| Formula | Symmetry | Case | experimental value | Functional | Remark | Result |
|---|---|---|---|---|---|---|
| (100) As1 Ga5 N1 P3 surface | Imm2, no. 44 | 3.8 Å thick layer | - | optB88-vdW | - | electron affinity χ 4.63 eV |
| ordered In1.5Ga0.5Se2.5S0.5 | P1, no. 1 | - | - | LDA | - | E_f -0.49 eV atom⁻¹ |
| B1 C15 | - | nanosheet, middle one of the dopant pairs | - | PBE | doubtful: it includes the strain energy of another functional's geometry | E_int of the pair (< 0 for attraction) -0.004 eV |
| Ge3 Si11 | Cm, no. 8 | substitutional P on the Si site (site 2 of 11), on 1 of 22 sublattice sites | - | PBEsol | - | unit cell dimension a 27.53 angstrom; b lattice parameter 3.880 angstrom; unit cell dimension c 5.444 angstrom; ⟨d⟩ from the doped site to its 4 NNs 2.338 angstrom; relative change in volume per atom -0.919 % |
| (001) MnP-type nickel monosilicide surface | Pnma, no. 62 | 5.6 Å thick layer | - | PET-OMAD-S (machine-learned potential) | - | surface energy γ 1.94 J/m² |
| Al1 La1 O6 Sc1 Y1 | I-4, no. 82 | - | - | PBE | doubtful: it includes the strain energy of another functional's geometry | energy relative to the composition-weighted average of LaYAl2O6 and LaYSc2O6 in their I-42m forms -2.403 meV per atom |
| (100) Cu1 Ni3 surface | I4/mmm, no. 139 | 7.1 Å thick layer | - | PBE | - | surface energy γ 2.03 J/m² |
| Be1 Ga1 Ta3 | C2/m, no. 12 | substitutional Al on the Ga site, on 1 of 6 sublattice sites | - | MACE-MPA-0 (machine-learned potential) | - | substitution energy E_sub 0.18 eV |
| H4 Li1 Na1 Pt1 | I-4m2, no. 119 | - | - | r2SCAN | - | bulk modulus K 30 GPa |
| W2MoSi6 | C222 | - | - | r2SCAN | - | unit cell dimension a 4.583 angstrom; b lattice parameter 7.943 angstrom; unit cell dimension c 6.599 angstrom |
| ordered Al0.25In0.75N | P-43m, no. 215 | substitutional Zn on the Al site, on 1 of 4 sublattice sites | - | r2SCAN | - | unit cell dimension a 4.854 angstrom; ⟨d⟩ from the doped site to its 4 NNs 2.053 angstrom; relative change in volume per atom 1.079 % |
| Ag1 S3 Ta1 | Cmcm, no. 63 | substitutional P on the S site (4-fold site), doped with 16.7% phosphorus | - | PBE | - | unit cell dimension a 3.323 angstrom; b lattice parameter 14.58 angstrom; unit cell dimension c 7.736 angstrom; ⟨d⟩ from the doped site to its 4 NNs 2.522 angstrom; relative change in volume per atom -0.786 % |
| ordered Sb2Se1.5Te1.5 | P-1, no. 2 | - | - | r²SCAN+D3(BJ) | - | unit cell dimension a 4.156 angstrom; b lattice parameter 7.126 angstrom; unit cell dimension c 10.31 angstrom |
| CuAlSe2 (copper aluminum diselenide) | Amm2, no. 38 | substitutional In on the Al site, on 1 of 9 sublattice sites | - | LDA | - | electronic DOS in a window of about ±0.4 eV centered on the Fermi energy 0.190 states/eV per atom |
| cubic perovskite sodium niobate | - | - | a = 3.9 Å (E2_1 (perovskite type), listed as cubic, diffraction); NaNbO3 (orthorhombic, Pbcm): density 4.55 g/cm³ | PBE | - | unit cell dimension a 3.974 angstrom; mass density 4.337 g cm⁻³; mean NN distance 2.151 angstrom; average bond length from Nb to its 6 closest atoms 1.987 angstrom |
| (110) bcc iron surface | Im-3m, no. 229 | 5.9 Å thick layer | work function 5.12 eV ((110) face) | r2SCAN | - | work function 4.87 eV |